crystal	symmetry	case	theory	formation enthalpy [eV/atom]	observed
LiZnBO3	P-1	-	DFT-r2SCAN	-2.26	-
BiP6F3	P-1	-	r2SCAN+rVV10	-1.02	-
Ag2CdSnSe4	Pmn21	-	r2SCAN+rVV10	-0.39	Ag2CdSnSe4 (orthorhombic, Cmc21): formation enthalpy -300.8 kJ/mol (298 K, EMF)
TlLuF4	Pnma	-	DFT-HSE06	-3.39	-
HgCdBeP3N7	R3m	-	DFT-r2SCAN	-0.11	-
Cs2ScInBr6	P-6m2	-	r2SCAN+rVV10	-1.75	-
LaNi5Sb3	Cmcm	-	DFT-r2SCAN	-0.42	-
RbLiZrF6	Immm	-	DFT-r2SCAN	-3.65	-
LaCuOTe	P4/nmm	-	DFT-PBE	-1.88	-
Pu2RuHg	P4/mmm	-	DFT-PBE	-0.18	-
antimony(III) oxyfluoride	C2221	-	DFT-PBE	-1.63	-
LuFeF6	R-3	-	r2SCAN+U	-3.48	-
matlockite-type bismuth chloride oxide	-	-	HSE06+D3	-1.35	formation enthalpy -369 kJ/mol (tetragonal)
Tl2CdF4	Pnnm	-	DFT-r2SCAN	-2.11	-
Nb2V3Si3	Ibam	-	DFT-r2SCAN	-0.63	-
HfPdGe	F-43m	-	DFT-r2SCAN	-0.78	-
GdNi3Al2	P6/mmm	-	DFT-r2SCAN	-0.56	-
BeGeF4	P21/m	-	HSE06+D3	-2.70	-
SrHg	Pm-3m	-	DFT-PBE	-0.55	-
K2Yb2Sb2F	I4/mmm	-	DFT-r2SCAN	-1.58	-
Cs2LiInH6	R-3m	-	DFT-r2SCAN	-0.22	-
RuZnGe	Fdd2	-	DFT-r2SCAN	-0.20	-
Ni2CoGa	P4/mmm	-	DFT-r2SCAN	-0.19	-
KBC4N4	I41/a	-	DFT-r2SCAN	-0.03	-
Ag2HgSnS4	I-4	-	DFT-PBE	-0.24	-
Y2URu2	Pbam	-	DFT-r2SCAN	-0.40	-
SrTl2In2	I4/mmm	-	DFT-r2SCAN	-0.30	-
BaTaSe3	P63/mmc	-	DFT-r2SCAN	-1.52	-
BaHfSe3	P63/mmc	-	r2SCAN+rVV10	-1.88	-
TlAlTe2	Pnma	NM calculation	DFT-r2SCAN	-0.51	-
CoAl3O6	R-3	-	r2SCAN+U	-2.83	-
CsCl-type sodium chloride	-	-	DFT-PBE	-1.69	NaCl (Fm-3m): formation enthalpy -411 kJ/mol (298 K, thermochemical table)